We ran PBE on BaPbMn2O6 (P63/mmc) and found that its largest site-resolved magnetic moment is 2.27 Bohr magnetons, its saturation magnetisation μ_0M_s is 0.00 T and its energy of the lowest non-ferromagnetic order relative to the ferromagnetic state is -132 meV per magnetic atom.

When U3Pt3Ga8 (C2/m, monoclinic) is calculated with r2SCAN, the net magnetization is 0.00 μB/atom.

When Cs2NiReO6 (P-1, triclinic) is calculated with r²SCAN+U (remark: the magnetic order is undecided), the net magnetization is 0.10 μB/atom.

We ran PBE on Y2Pt2Pb (P4/mbm, tetragonal) and found that its formation enthalpy is -1.04 eV per atom.

We ran r2SCAN on Ca2C3 (P21/c, monoclinic) and found that its cell volume per atom is 14.6 A^3/atom.

When KCuS (Pnma) is calculated with HSE06, the theoretical energy band gap is 2.97 eV.

When CsRbP3 (Fmmm) is calculated with HSE06, the theoretical energy band gap is 1.37 eV.

When AgRuO3 (R-3c, rhombohedral) is calculated with PBE, the cell volume per atom is 13.2 A^3/atom.

When SrCaTc2O6 (Pmn21) is calculated with r2SCAN, the net magnetization is 0.00 μB/atom.

We ran r2SCAN on Ba3CuPdO5 (Cmmm) and found that its largest site-resolved magnetic moment is 0.48 Bohr magnetons, its saturation magnetisation μ_0M_s is 0.00 T and its energy of the lowest non-ferromagnetic order relative to the ferromagnetic state is -73 meV per magnetic atom.

We ran r2SCAN on Hf2ZrS (R3m, rhombohedral) and found that its bulk elastic modulus is 122 GPa.

When chalcopyrite silver gallium selenide is calculated with HSE06, the theoretical energy band gap is 1.40 eV. When AgGaSe2 (I-42d) is measured, the band gap is 1.77 eV (optical transmission edge).

When barium titanium sulfide (P63mc, hexagonal) is calculated with r2SCAN, the r2SCAN electronic dielectric constant is 9.73.

We ran r²SCAN+U+rVV10 on tungsten(III) chloride (R-3c, rhombohedral) and found that its crystal density is 5.41 g/cm³.

We ran r2SCAN on Fe4BeSi5 (C2/m, monoclinic) and found that its net magnetization is 0.00 μB/atom.

We ran r2SCAN on BaGaSn2 (P4/nmm) and found that its net magnetization is 0.00 μB/atom.

We ran PBE on ScHfRhPt (F-43m) and found that its net magnetization is 0.00 μB/atom.

We ran HSE06 on α-quartz-type iron phosphate (P3121, trigonal) and found that its band gap narrowing due to parallel spin alignment (HSE06) is 0.11 eV and its FM-state bandgap (HSE06) is 4.08 eV.

We ran an optimally tuned hybrid with spin-orbit coupling on SrCa3S4 (Pm-3m) and found that its theoretical energy band gap is 4.23 eV.

We ran r²SCAN+rVV10 on Pb3Te2Se (Imm2, orthorhombic) and found that its formation enthalpy is -0.54 eV per atom.

We ran PBE on KNa5O3 (P3m1, trigonal) and found that its cell volume per atom is 16.4 A^3/atom.

We ran r²SCAN+rVV10 on cesium lead chloride (Cmcm, orthorhombic) and found that its formation enthalpy is -1.82 eV per atom.

When CuAlP2Se6 (R3, rhombohedral) is calculated with r²SCAN+rVV10, the exfoliation energy is 17.8 meV Å⁻².

We ran r²SCAN+D3 on CuNCl (C2/m) and found that its crystal density is 3.41 g/cm³ and its energy above the convex hull of competing phases is -6 meV atom⁻¹.